## LaPt$_5$ [P6/mmm, hexagonal], [1$\bar{1}$00] axis strained uniaxially by +1.6%
r2SCAN meta-GGA results
lattice parameter a: 5.478 Å
lattice parameter c: 4.393 Å
mass per unit volume: 16.40 g cm⁻³
⟨d$_{NN}$⟩: 2.769 Å
shortest Pt–neighbor distance in the first coordination shell: 2.693 Å
maximum first-shell bond length around platinum: 2.739 Å
lab value: unstrained LaPt5 (Cu5Ca type, P6/mmm): a = 5.386, c = 4.378 Å

## CdZn$_3$S$_2$Se$_2$ [P3m1, trigonal], at a pressure of 8 GPa
DFT (PBE) results
lattice parameter a: 3.856 Å
lattice parameter c: 12.93 Å
mass per unit volume: 5.292 g cm⁻³
⟨d$_{NN}$⟩: 2.353 Å
shortest Cd–neighbor distance in the first coordination shell: 2.452 Å
maximum first-shell bond length around cadmium: 2.536 Å

## Rh3Pb2Se2 [R-3m], at 8 GPa
DFT (PBEsol) results
lattice parameter a: 5.601 Å
lattice parameter c: 14.04 Å
mass per unit volume: 11.50 g cm⁻³
⟨d$_{NN}$⟩: 2.518 Å
shortest Rh–neighbor distance in the first coordination shell: 2.396 Å
maximum first-shell bond length around rhodium: 2.396 Å
lab value: Rh3Pb2Se2 (R-3m) at ambient pressure: a = 5.724 Å (X-ray diffraction), density 10.63 g/cm³ (experimental density)

## Ga$_4$P$_3$As [Cm, monoclinic]
DFT (PBE) results
lattice parameter a: 14.61 Å
lattice parameter b: 3.923 Å
lattice parameter c: 6.796 Å
mass per unit volume: 4.303 g cm⁻³
⟨d$_{NN}$⟩: 2.395 Å
β (conventional cell): 117.7 deg

## Ba2ZrPbO6 [I4/m]
DFT (PBEsol) results
lattice parameter a: 5.942 Å
lattice parameter c: 8.495 Å
mass per unit volume: 7.408 g cm⁻³
⟨d$_{NN}$⟩: 2.228 Å

## Sn$_3$Sb$_4$ [P6$_3$/m, hexagonal], at a pressure of 3 GPa
DFT (PBEsol) results
lattice parameter a: 8.721 Å
lattice parameter c: 5.344 Å
mass per unit volume: 7.956 g cm⁻³
⟨d$_{NN}$⟩: 3.223 Å
shortest interatomic distance involving Sn: 3.221 Å

## Sn2SiGeO8 [Pm]
DFT (PBE) results
lattice parameter a: 4.553 Å
lattice parameter b: 3.039 Å
lattice parameter c: 9.261 Å
mass per unit volume: 6.040 g cm⁻³
⟨d$_{NN}$⟩: 1.917 Å
β (conventional cell): 90.52 deg

## Li$_2$CrMnO$_4$ [C2/c, monoclinic]
PBE+U results
lattice parameter a: 8.188 Å
lattice parameter b: 8.289 Å
lattice parameter c: 5.965 Å
β (conventional cell): 132.4 deg